First-principles data

selenious anhydride (SeO2) (space group P42/mbc), +4.5% shear deformation between [110] and [001]
functional: r2SCAN+D3(BJ)
absorption edge at α = 10 μm⁻¹: 4.405 eV
reflectance R at λ = 589 nm: 13.28 %
index of refraction n for 589 nm light: 2.147
extinction coefficient k at 589 nm: 0.000
index of refraction n for 193 nm light: 1.953
extinction coefficient k at 193 nm: 1.248
expt.: unstrained SeO2 (P42/mbc): refractive index = 1.76 (at 589 nm)

potassium nickel oxide (K4NiO4) (space group C2/m)
functional: GGA-PBEsol
average DOS within approximately ±0.2 eV of the Fermi level: 0.994 states/eV per atom
spin polarisation near the Fermi level: -99.61 %
maximum spin magnetic moment on a single atom: 0.830 μB

RbKLi2Cd2Te4 (space group C222)
functional: HSE06
remark: without LO-TO splitting
highest phonon wavenumber at q = 0 (without LO–TO splitting): 299 1/cm

C2H4N4 (space group P21/c)
functional: r2SCAN+D3(BJ)
cell length b: 12.14 Å
length of lattice vector c: 9.142 Å
theoretical density: 1.375 g/cm3
mean NN distance: 1.112 Å
conventional unit cell angle β: 90.83 °
expt.: a = 3.787, b = 12.409, c = 9.118 Å (single crystal, 200 K, single-crystal X-ray diffraction, on the paper's own axes)

PbLaPSe (space group R3m)
functional: GGA-PBEsol
formation enthalpy: -1.10 eV/atom

ScSbSe3, sheet
functional: LAK
remark: doubtful
conduction band minimum below the vacuum level: 5.12 eV

Ta11W (space group Cmmm), +4.5% biaxial strain in the (001) plane, other dimensions held
functional: r²SCAN
mean NN distance: 2.906 Å
minimum first-shell coordination distance d_min of W: 2.875 Å
d_max from W to its first coordination shell: 2.916 Å

Ta-Co compound TaCo2 (space group Fd-3m), under 3 GPa
functional: r²SCAN
average DOS within approximately ±0.2 eV of the Fermi level: 0.771 states/eV per atom
spin polarisation near the Fermi level: 24.92 %
maximum spin magnetic moment on a single atom: 1.486 μB

Ta3SBr7 (space group Cm)
functional: HSE06+D3(BJ)
calculated min. direct gap: 1.613 eV
optical transition energy (median): 6.480 eV

Ni-Cu-Al compound Ni4CuAl3 (space group P4/mmm)
functional: GGA-PBEsol
formation enthalpy: -0.53 eV/atom

Ba2SiTeSe3 (space group P21/m)
functional: HSE06
calculated min. direct gap: 2.699 eV

beryllium copper gallium selenide (BeCuGaSe3) (space group Cc), ε_biax = +0.5% in the (001) plane
functional: GGA-PBEsol
harmonic average of the effective mass of holes over crystal directions: 0.318 m_0
strain energy: 0.436 meV per atom
⟨σ∥⟩ (tension positive): 0.753 GPa

Nb3Pd4Si4 (space group Immm)
functional: MS-PBEl
average DOS within approximately ±0.4 eV of the Fermi level: 0.563 states/eV per atom

copper cobalt silicide (Cu3Co4Si) (space group I4/mmm)
functional: GGA-PBEsol
theoretical density: 8.868 g/cm3
mean NN distance: 2.378 Å
unit-cell edge length a: 3.893 Å
length of lattice vector c: 11.23 Å
average distance from the Cu site to its 8 nearest neighbors: 2.413 Å

sodium lithium lead chloride (NaLiPb2Cl6) (space group R3)
functional: r²SCAN
calculated min. direct gap: 4.554 eV

CuGaO2 (space group Pna21), -2.4% uniaxial strain along [001], other dimensions held
functional: HSE06
absorption edge at α = 10 μm⁻¹: 2.547 eV
reflectance R at λ = 589 nm: 15.74 %
index of refraction n for 589 nm light: 2.248
extinction coefficient k at 589 nm: 0.350
index of refraction n for 193 nm light: 1.926
extinction coefficient k at 193 nm: 0.714